Computed values

- As1 F5 O1 Rb2 (I4mm): DFT-PBEsol (remark: without LO-TO splitting) ω_max(Γ) 846 1/cm
- BeTe (P42/mnm): DFT-PBEsol (remark: without LO-TO splitting) ω_max(Γ) 510 1/cm [experimental value: BeTe (F-43m): highest zone-centre phonon = 461 cm⁻¹ (film, Raman scattering)]
- Be4 K1 Sb3 (P4/mmm): DFT-PBEsol (remark: without LO-TO splitting) ω_max(Γ) 453 1/cm
- A15 Ta3Au (Pm-3n): SevenNet-l3i5 (machine-learned potential) (remark: without LO-TO splitting) ω_max(Γ) 201 1/cm
- Al1 As1 In2 P2 (Cm): DFT-r2SCAN (remark: without LO-TO splitting) ω_max(Γ) 417 1/cm
- Cd3 S1 Se4 Zn2 (Imm2): DFT-PBEsol (remark: without LO-TO splitting) ω_max(Γ) 285 1/cm
- Ti6O (P-31m), -2% biaxial strain in the (11-20) plane: GFN1-xTB (tight binding) (remark: without LO-TO splitting) ω_max(Γ) 326 1/cm
- InGaTlSb3 (Cc): DFT-r2SCAN (remark: without LO-TO splitting) ω_max(Γ) 203 1/cm
- CrB-type YGe, +1.6% (001) biaxial strain: HSEsol (remark: without LO-TO splitting) ω_max(Γ) 210 1/cm
- Ga1 Pd2 Y3 (P4/mmm): PET-OMat-S (machine-learned potential) (remark: without LO-TO splitting) ω_max(Γ) 171 1/cm
- As2 Cd2 K1 Rb1 (P-3m1), same cell size and shape as RbKCd2P2: DFT-PBEsol (remark: without LO-TO splitting) ω_max(Γ) 232 1/cm
- YIrRh2C (P4/mmm): PET-OMat-S (machine-learned potential) (remark: without LO-TO splitting) ω_max(Γ) 512 1/cm